DFT results

HSE run on SrBiPO6 (P312) finished: calculated smallest direct gap = 3.137 eV
HSE run on ZrBi2SrO6 (R3), at a pressure of 6 GPa finished: calculated smallest direct gap = 4.184 eV
HSE run on barium tin tetrafluoride (BaSnF4) (P4/mmm) finished: calculated smallest direct gap = 5.392 eV, hole mass (harmonic mean over directions) = 1.752 m_e
HSE06+D3(BJ) run on In2RaBr6 (R3) finished: calculated smallest direct gap = 3.486 eV, shear modulus (Hill average) = 2.94 GPa, Young's modulus (Hill average) = 7.96 GPa, elastic constant C11 = 14.17 GPa, elastic constant C12 = 6.44 GPa, elastic constant C13 = 5.13 GPa
HSE run on ordered LiAl0.5Ga0.5I4 (C2) finished: calculated smallest direct gap = 3.811 eV
DFT-LDA run on ordered Cd0.25Zn0.75Se (P-43m), using the MgZn3Se4 cell parameters finished: calculated smallest direct gap = 1.137 eV; vs lab value: Cd0.25Zn0.75Se (alloy, F-43m): band gap = 2.46 eV (film, 15 K, photoluminescence)
SCAN+rVV10 run on Y2CN2O2 (P-3m1), shear strain of +4.5% between the [11-20] and [1-100] directions finished: calculated smallest direct gap = 4.152 eV
SOGGA11-X run on ScHgRbF6 (P312), uniaxial strain ∥ [11-20]: -1.2% finished: calculated smallest direct gap = 7.730 eV
BLYP run on Zn3Ca2O5 (R-3m) finished: calculated smallest direct gap = 2.465 eV
DD-r2SCANH run on ordered Mg0.5Zn0.5S (I4_1/amd) finished: calculated smallest direct gap = 2.674 eV
DFT-LDA run on KTaO3 (Pm-3m) finished: calculated smallest direct gap = 2.741 eV; vs lab value: smallest direct gap = 4.35 eV (single crystal, spectroscopic ellipsometry)
evGW0@r2SCAN run on copper monoiodide (CuI) (C2/m) finished: calculated smallest direct gap = 2.949 eV; vs lab value: CuI (γ, zincblende, F-43m): band gap = 3.12 eV (0 K, direct)